Task: estimate the r2SCAN result for a (10-10) slab of RhZnF₆ [R-3] (4.3 Å film).
Answer: EA 8.8 eV

Task: estimate the PBEsol result for neutral V_Ti (13-fold site) in In₂FeTi₆ [P-62m] (27-atom cell).
Answer: electronic density of states near the Fermi level (within about 0.4 eV) 1.175 states/eV per atom

Task: estimate the r²SCAN+rVV10 result for MoBr₂Cl₂ [C2/m].
Answer: electronic density of states near the Fermi level (within about 0.4 eV) 0.331 states/eV per atom, spin polarization around the Fermi energy 92.22 %, G_Hill 11.61 GPa, Young's modulus E in the Hill approximation 29.84 GPa, maximum site-projected spin moment 0.729 μB and MoBr₄–MoCl₄ mixing energy (C2/m endmembers as reference) -10.28 meV per atom

Task: estimate the PET-OMat-S (machine-learned potential) result for Fe substituting for Mn in Mn2AlB2 [P4/mbm] (1 in 12).
Answer: energy of substitution 0.4 eV

Task: estimate the r2SCAN result for a (010) slab of Pb₃TeO₄I₂ [Amm2] (8.6 Å film).
Answer: E_vac − E_VBM 6.1 eV

Q: What does TM give for Ge_Pb (6-fold site) in Pb₂Pd₃Se₂ [R-3m] (1 in 8) (remark: doubtful: it includes the strain energy of another functional's geometry)?
A: The energy of substitution is 0.8 eV.

Q: What does LDA give for Zn₅Sc₄Ca [P4/mmm] (remark: doubtful: it includes the strain energy of another functional's geometry)?
A: The enthalpy of formation is -0.4 eV atom⁻¹.

Q: What does PET-MAD-S 1.6 (machine-learned potential) give for RuMoNbC [P-6m2]?
A: The enthalpy of formation is -0.2 eV atom⁻¹.

Q: What does HSE06 give for Bi substituting for Hf in a sheet of HfZr2S6 (1 in 4)?
A: The calculated max. energy gap near EF is 2.141 eV and the calculated E_gap (HOMO-LUMO) is 0.000 eV.

Task: estimate the vdW-DF-C09 result for the (11-20) surface of MgLaNi2Ga2 [P-3m1] (4.2 Å film).
Answer: electronic density of states near the Fermi level (within about 0.2 eV) 0.698 states/eV per atom

Q: What does HSEsol+SOC give for the (100) surface of Ag5F3Br2 [C2/m] (20.6 Å film) (remark: doubtful: it includes the strain energy of another functional's geometry)?
A: The E_surf is 0.4 J/m^2.

Task: estimate the r2SCAN result for a (010) slab of Sn₂InPd₂RhY₃ [Amm2] (19.9 Å film) (remark: doubtful).
Answer: electronic density of states near the Fermi level (within about 0.2 eV) 0.410 states/eV per atom

Task: estimate the PBEsol result for a (100) slab of Sn₂Al₂Sr₃ [Immm] (8.9 Å film).
Answer: electronic density of states near the Fermi level (within about 0.2 eV) 0.776 states/eV per atom

Task: estimate the PBEsol result for Pt_Ti in Au₂Ti [I4/mmm] (1 in 9).
Answer: energy of substitution 2.0 eV

Task: estimate the r²SCAN+rVV10 result for Zn substituting for Cu (next to 8 Cu and 4 Pt) in Pt2AuCu5 [I4/mmm] (1 in 20).
Answer: electronic density of states near the Fermi level (within about 0.4 eV) 0.364 states/eV per atom

Task: estimate the LDA result for a (110) slab of Al₄CuAg₂ [Imm2] (11.3 Å film).
Answer: electronic density of states near the Fermi level (within about 0.2 eV) 0.317 states/eV per atom

Q: What does PBEsol give for a (11-20) slab of InNi₂Co₂Sb [P-6m2] (6.4 Å film) (remark: not the ground state)?
A: The magnetic moment per atom is 0.5 μ_B/atom.

Task: estimate the rVV10 result for the (001) surface of LiMgCl2Br [P21/m] (9.0 Å film).
Answer: EA 3.3 eV

Task: estimate the HISS result for Nb_Al (4-fold site) in Al₂Ca₂O₅ [Ima2] (1 in 8).
Answer: calculated max. energy gap near EF 3.007 eV and calculated E_gap (HOMO-LUMO) 2.972 eV

Q: What does r2SCAN give for neutral Ge_N in Sc₂GeN [R-3m] (28-atom cell)?
A: The electronic density of states near the Fermi level (within about 0.4 eV) is 0.281 states/eV per atom.

Task: estimate the r2SCAN result for Bi₂Zn₂Ba [I4/mmm].
Answer: enthalpy of formation -0.4 eV atom⁻¹

Q: What does HSE06 give for a (001) slab of Sn₆Ru₄Ca [I-42m] (4.9 Å film)?
A: The calculated bandgap energy is 0.0 eV.

Q: What does LDA give for Cd3ZnS4 [Cc]?
A: The calculated max. energy gap near EF is 0.916 eV and the calculated E_gap (HOMO-LUMO) is 0.916 eV.

Task: estimate the rev-vdW-DF2 result for TiNb2Ru3 [P-3m1] (remark: doubtful: it includes the strain energy of another functional's geometry).
Answer: enthalpy of formation -0.4 eV atom⁻¹

Task: estimate the HSE06 result for Te_Se in CoSe [P-3m1] (1 in 18).
Answer: electronic density of states near the Fermi level (within about 0.4 eV) 0.635 states/eV per atom

Task: estimate the HSEsol result for a (001) thin film of WTa₂ (about 10 Å thick, with Nb for the outermost Ta).
Answer: calculated bandgap energy 0.0 eV

Task: estimate the PBEsol result for a (100) thin film of MoV₂Nb₈ (about 8 Å thick (on the ordered crystal's own axes), with W for the outermost V).
Answer: E_vac − EF 4.2 eV

Task: estimate the HSE06 result for CrRbSe₂ [R3m].
Answer: magnetic moment per atom 0.8 μ_B/atom

Q: What does r2SCAN give for Cu_Zn (site 1 of 2) in Zn₂CaTeO₆ [R3] (1 in 8)?
A: The total spin moment ms of the cell is 1 μB and the maximum site-projected spin moment is 0.683 μB.

As measured, bulk LaBS3 (Pna21) has a band gap of 3.18 eV.
Q: What does HISS give for the (100) surface of LaBS3 [P21/m] (20.1 Å film)?
A: The calculated minimum direct band gap is 2.929 eV.

Q: What does optB86b-vdW give for a 2D sheet of ZnSn₂O₃ [Pmmn] (2 layers)?
A: The EA is 3.1 eV.

Q: What does r2SCAN give for Pt_Au in Sn₃Cu₄Au [Pmm2] (1 in 4)?
A: The energy of substitution is 0.1 eV.